MnBaSbAs [Imm2] by r2SCAN+rVV10 -> average volume per atom 27.6 Å³/atom
BaO2H2 [P2_1] by r2SCAN+rVV10 -> average volume per atom 12.0 Å³/atom; vs experiment: BaO2H2 (P21/c): volume = 12.44 Å³/atom (200 K, diffraction)
RbLiBr2 [Cmcm] by r2SCAN+rVV10 -> average volume per atom 30.6 Å³/atom; vs experiment: volume = 31.56 Å³/atom (diffraction)
Cu3GdS3 [R-3] by DFT-PBE -> average volume per atom 18.0 Å³/atom
Ag2F9 [P2/m] by DFT-PBE -> average volume per atom 17.5 Å³/atom
PtNa2O3 [C2/m] by r2SCAN+rVV10 -> average volume per atom 11.0 Å³/atom; vs experiment: PtNa2O3 (C2/c): volume = 11.23 Å³/atom (diffraction)
Pb6TlPd [I4/m] by DFT-r2SCAN -> average volume per atom 29.1 Å³/atom
antiperovskite BiSr3N by DFT-PBE -> average volume per atom 28.9 Å³/atom
ZrInMnF9 [P3m1] by DFT-r2SCAN -> average volume per atom 17.6 Å³/atom
VB2 [P6_3/mmc] by DFT-r2SCAN -> average volume per atom 8.3 Å³/atom; vs experiment: VB2 (P6/mmm): volume = 7.82 Å³/atom (diffraction)
OsZr2Te2 [P-3m1] by r2SCAN+rVV10 -> average volume per atom 26.2 Å³/atom
Al4FeRe [Cmmm] by DFT-r2SCAN -> average volume per atom 13.7 Å³/atom
AuGdLa [Pnma] by DFT-r2SCAN -> average volume per atom 28.8 Å³/atom
YPt2Be2 [I4/mmm] by DFT-r2SCAN -> average volume per atom 15.5 Å³/atom
MgHf2CN2 [P-3m1] by DFT-HSE06 -> average volume per atom 11.7 Å³/atom
LuCoH6 [R-3m] by DFT-r2SCAN -> average volume per atom 7.0 Å³/atom
BaSrPt2As2 [P63/mmc] by DFT-r2SCAN -> average volume per atom 24.8 Å³/atom
KInBr2 [Pnma] by r2SCAN+rVV10 -> average volume per atom 33.2 Å³/atom
VBrCl2 [P-1] by r2SCAN+U -> average volume per atom 26.4 Å³/atom
AgLi2As [P6_3/mmc] by DFT-r2SCAN -> average volume per atom 17.0 Å³/atom
P4S5I2 [P1] by r2SCAN+D4 -> average volume per atom 30.4 Å³/atom
Fe3MnSi2 [P-3m1] by DFT-r2SCAN -> average volume per atom 10.6 Å³/atom
OII-HfO2 by DFT-PBE -> average volume per atom 10.2 Å³/atom; vs experiment: HfO2 (P21/c): volume = 11.53 Å³/atom (diffraction)
CsSi [C2/c] by r2SCAN+rVV10 -> average volume per atom 38.3 Å³/atom; vs experiment: CsSi (P-43n): volume = 38.53 Å³/atom (293 K, diffraction)